Y2ScAs2 in P4/mbm, As-site Sb (SbAs), 1 in 12
functional: r2SCAN meta-GGA
unit cell dimension a: 7.587 Å
c-axis lattice parameter: 4.009 Å
average distance from the dopant site to its 9 nearest neighbors: 3.073 Å
change in cell volume per atom: 1.488 %

MgScPt in Pnma, (001) slab, 12.4 Å film
functional: HISS
density of states within about 0.2 eV of the Fermi energy: 0.460 states/eV per atom

CsCl-type ScIr
functional: r2SCAN meta-GGA
cell volume per atom: 17 Å3/atom
experiment: volume 16.48 Å³/atom (diffraction)

SbAsTe3 in Pnma, sheet, 3 layers
functional: PBEsol+D3
electron affinity χ: 4.0 eV

Ga2Al8P4SbAs5 in C2
functional: r2SCAN meta-GGA
formation energy from the elements: -0.6 eV/atom

Ca2Pt4ZnSn3 in P-4m2, neutral Sn vacancy (4-fold site), 30-atom cell
functional: HSE06 hybrid DFT
density of states within about 0.4 eV of the Fermi energy: 0.407 states/eV per atom

AgCu8 in R-3, (0001) slab, 12.5 Å film
functional: SOGGA
remark: doubtful
density of states within about 0.2 eV of the Fermi energy: 0.351 states/eV per atom

Cu3Au5 in Amm2
functional: BEEF-vdW
remark: doubtful: it includes the strain energy of another functional's geometry
alloy formation energy referenced to the P63/mmc phases of copper and gold: -9.301 meV/atom

Zr5ZnSn3 in P6_3/mcm, Zn-site Au (AuZn), 1 in 4
functional: HSE06 hybrid DFT
substitutional energy: 0.0 eV

TiMoAl4 in I-4m2, Mo-site W (WMo), 1 in 4
functional: r2SCAN meta-GGA
substitutional energy: 0.6 eV

SrLa2S2F4 in I4/mmm, La-site Hf (HfLa), 1 in 10
functional: HSE06 hybrid DFT
calculated largest energy gap near the Fermi level: 2.481 eV
calculated ε(lowest unoccupied) − ε(highest occupied): 0.000 eV

CaScAu4 in P4/mmm
functional: SevenNet-l3i5 (machine-learned potential)
arithmetic mean of the Voigt and Reuss shear moduli: 24.96 GPa
Hill-averaged Young's modulus: 67.86 GPa
second-order elastic constant C11: 99.90 GPa
second-order elastic constant C12: 74.99 GPa
second-order elastic constant C13: 66.07 GPa
second-order elastic constant C33: 110.5 GPa